DFT results

Crystal, Symmetry, Case, experimental value, Functional, Remark, Result
lead titanium oxide, P4mm, -, -, GGA-PBE, doubtful: it relaxed to a cell whose proportions differ from the given one's by over 8%, electron band mass 1.02 m_0
Na-Hg compound NaHg2, Fd-3m, on the lattice of NaAg2, -, r²SCAN, -, electronic density of states near the Fermi level (within about 0.2 eV) 0.316 states/eV per atom
molybdenum niobium nitride Mo3NbN4, P4/mmm, on the lattice of Ti3NbN4, -, r2SCAN+D3(BJ)-ATM, -, electronic density of states near the Fermi level (within about 0.2 eV) 0.622 states/eV per atom
ordered Ga0.5Al0.5N, R3m, at 4.5 GPa, -, GGA-PBEsol, -, unit-cell parameter a 3.115 angstrom; lattice parameter c 15.25 angstrom; density ρ 4.846 g/cm^3; mean nearest-neighbour (NN) spacing 1.891 angstrom; shortest bond length from Al to its first coordination sphere 1.875 angstrom; longest Al–neighbour distance in the first coordination sphere 1.893 angstrom
lanthanum rhodium silicide LaRhSi3, I4mm, -, -, GGA-PBEsol, -, mean atomic volume 17.6 Å³/atom
rock-salt TiN, Fm-3m, "+1% biaxial strain in the (110) plane, other dimensions held", -, SevenNet-0 (machine-learned potential), -, strain energy E_s 4.027 meV atom⁻¹; mean in-plane stress σ_∥ (positive = tensile) 6.593 GPa
cesium potassium phosphide CsK2P, Fm-3m, -, -, AM05, -, lowest zone-center optical phonon frequency (negative if imaginary) 67.34 cm⁻¹
tantalum niobium nitride Ta2NbN3, R32, +1.2% biaxial strain in the (0001) plane, -, HSE, -, calculated E_gap 0.00 eV
fluorite-type lutetium dihydride, Fm-3m, -, "highest zone-centre phonon 1200 cm⁻¹ (powder, Raman spectroscopy)", vdW-DF-cx, without LO-TO splitting, ω_max(Γ) 1246 cm⁻¹
B20 PtAl, P213, at 2.5 GPa, -, PET-OMAD-S (machine-learned potential), -, B_0 196 GPa
ordered K0.75Na0.25F, Pm-3m, -, -, GGA-PBEsol, -, mean atomic volume 17.4 Å³/atom
2H-aluminum nitride, -, -, -, LDA, -, electron band mass 0.41 m_0
L11 PtCu, R-3m, -, -, r²SCAN, -, mean atomic volume 13.6 Å³/atom
tantalum titanium tungsten carbide TaTiWC3, I4mm, -, -, r²SCAN, -, density ρ 11.73 g/cm^3; mean nearest-neighbour (NN) spacing 2.136 angstrom; unit-cell parameter a 3.102 angstrom; lattice parameter c 13.21 angstrom; mean Ti-site bond distance (CN = 6) 2.195 angstrom
NaYS2, R-3m, -, -, GGA-PBEsol, -, Voigt–Reuss–Hill shear modulus 31.97 GPa; Hill-averaged Young's modulus 78.76 GPa; C11 111.5 GPa; C12 29.22 GPa; C13 25.54 GPa
Al2 K2 O7 Sb2, P-3m1, -, -, r2SCAN+rVV10, -, hole effective mass m_h* harmonically averaged over directions 3.147 m_0